Simulation summary

compound, symmetry, case, theory, remark, result, observed
Pd5NiGeSi2, Amm2, "(010) surface, 22.5 Å film", r²SCAN+rVV10, -, average DOS within approximately ±0.2 eV of the Fermi level 0.216 states/eV per atom, -
CoNi3, P-6m2, -, r2SCAN, -, average DOS within approximately ±0.2 eV of the Fermi level 1.163 states/eV per atom; mean carrier speed at the Fermi energy 2.988 10⁵ m/s; electron spin polarization in an energy window around E_F -76.75 %; largest on-site spin moment 1.935 μB, "CoNi3 (alloy, Fm-3m): ordered moment 1.9 μB (for Co, neutron diffuse scattering)"
Hf2Pt3Pd, P4mm, "(110) surface, 9.7 Å film", r²SCAN+SOC, doubtful, average DOS within approximately ±0.2 eV of the Fermi level 0.362 states/eV per atom, -
(0 0 1) Cu4Ni3 surface, "C2/m, #12", 5.2 Å slab, PBEsol, -, average DOS within approximately ±0.2 eV of the Fermi level 1.183 states/eV per atom; electron spin polarization in an energy window around E_F -42.40 %; largest on-site spin moment 0.402 μB, -
Hf4CN3, P-3m1, "(11-20) surface, 7.9 Å film", r²SCAN+D3(BJ)-ATM, -, average DOS within approximately ±0.2 eV of the Fermi level 0.486 states/eV per atom, -
HfSc5Zn6, -, "thin film exposing the (010) face, ~14 Å slab cut parallel to {110} of the cubic parent structure, with Lu occupying the outermost Sc sites", SOGGA, -, average DOS within approximately ±0.2 eV of the Fermi level 1.011 states/eV per atom, -
CoSi2TaZr, "I-4m2, #119", -, HSE12s, -, average DOS within approximately ±0.2 eV of the Fermi level 0.354 states/eV per atom; electron spin polarization in an energy window around E_F 16.07 %; largest on-site spin moment 2.048 μB, -
MoPt2, Immm, "(001) surface, 4.1 Å film", r2SCAN, -, average DOS within approximately ±0.2 eV of the Fermi level 1.722 states/eV per atom, -